Simulation summary

When tetragonal Pb₂HfTiO₆ in P4/mmm is calculated with DFT-PBE, the formation energy is -2.4 eV per atom.
When Y2ScAlO6 in P4/mmm is calculated with PW91, the electron effective mass is 0.50 electron masses.
We ran PET-OMAD-S (machine-learned potential) on tetragonal BaSe₃ in P4̄2₁m (+2.25% biaxial strain in (001), no Poisson relaxation) and found that its lowest optical phonon at the zone centre (negative if imaginary) is 51.15 cm⁻¹.
We ran DFT-PBEsol on tetragonal Ba₂PbNb₃O₉ in P4/mmm and found that its formation energy is -2.7 eV per atom.
When cubic ZrN is calculated with PW91, the density of states within about 0.2 eV of the Fermi level is 0.337 states/eV per atom and the mean Fermi velocity is 10.09 10⁵ m/s.
When Ga5P2As2Sb in I-4m2 is calculated with PBE0, the calculated smallest direct gap is 2.004 eV.
We ran DFT-r2SCAN on monoclinic HfWO₄ in P2₁ (uniaxial strain ε = +1.2% along [100]) and found that its volume is 11 Å³ per atom.
We ran DFT-PBE on monoclinic LaTi₂SbO₆ in Cm (under 8 GPa) and found that its density of states within about 0.2 eV of the Fermi level is 0.138 states/eV per atom.
When monoclinic TaNb₂W₃C₅ in Cm (biaxially strained by +2% in the (010) plane) is calculated with DFT-PBEsol, the calculated band gap is 0.0 eV.
In experiments on CsPbF3 (Pm-3m), the volume is 21.77 Å³/atom (diffraction). When cubic CsPbF₃ is calculated with PBEsol+D3(BJ), the volume is 22 Å³ per atom.
When GaAlAsSb in Pmm2 is calculated with DFT-PBE, the bulk modulus is 54 GPa.
When trigonal K₂NaCl₃ in P3̄m1 (biaxially strained by +0.75% in the (0001) plane) is calculated with HSE06@PBE, the calculated smallest direct gap is 6.395 eV.
In the lab, unstrained ZnSe (hexagonal, P63mc) shows a = 3.996, c = 6.53 Å. In the lab, unstrained ZnSe (wurtzite, P63mc) shows a density of 5.28 g/cm³. When wurtzite ZnSe (biaxially strained by -2.4% in the (101̄0) plane) is calculated with DFT-PBE, the lattice constant c is 6.492 Å, the density is 5.222 g/cm³, the mean distance to the nearest neighbour is 2.454 Å, the shortest distance from Se to its first shell of neighbours is 2.454 Å, the longest distance from Se to its first shell of neighbours is 2.478 Å and the strain normal to the (10-10) plane is 1.992 %.
When orthorhombic Ru₃IrO₈ in Cmmm is calculated with DFT-r2SCAN, the density of states within about 0.4 eV of the Fermi level is 0.489 states/eV per atom.
We ran DFT-PBE on AlSbP2Br2 in P2/m and found that its calculated band gap is 0.0 eV.
When VCo3Si8 in Cmmm is calculated with MS2 (remark: doubtful: it includes the strain energy of another functional's geometry), the formation energy is -0.1 eV per atom.